DFT results

## alpha-gallium oxide (space group R-3c), under biaxial strain of -1.5% in the (11-20) plane
DFT-PBE results
volume: 9.9 Å3/atom
measured: unstrained Ga2O3 (C2/m): volume = 10.44 Å³/atom (273 K, diffraction)

## Al1 As3 In3 N1 (space group P3m1)
PET-MAD-S 1.6 (machine-learned potential) results
volume: 23.4 Å3/atom

## Ti-Mn-Co compound Ti<sub>2</sub>MnCo (space group P4/mmm)
RPBE results
volume: 13.4 Å3/atom

## hafnium niobium titanium carbide (Hf<sub>3</sub>NbTi<sub>2</sub>C<sub>6</sub>) (space group C2/m), under biaxial strain of -0.5% in the (001) plane
PET-MAD-S 1.6 (machine-learned potential) results
volume: 11.4 Å3/atom

## lead mercury zinc telluride (Pb<sub>6</sub>HgZnTe<sub>8</sub>) (space group P2/m)
DFT-PBE results
volume: 34.8 Å3/atom

## E-phase TiNiSi, under 6 GPa
PET-MAD-S 1.6 (machine-learned potential) results
volume: 12.6 Å3/atom
measured: TiNiSi (Pnma) at ambient pressure: volume = 13.19 Å³/atom (diffraction)

## 2H-silver aluminate, under biaxial strain of +4.5% in the (0001) plane
SevenNet-l3i5+D3(BJ) (machine-learned potential) results
volume: 12.0 Å3/atom
measured: unstrained AgAlO2 (P63/mmc): volume = 11.09 Å³/atom (diffraction)

## TaMoS4 (space group P-6m2)
DFT (LDA) results
volume: 17.5 Å3/atom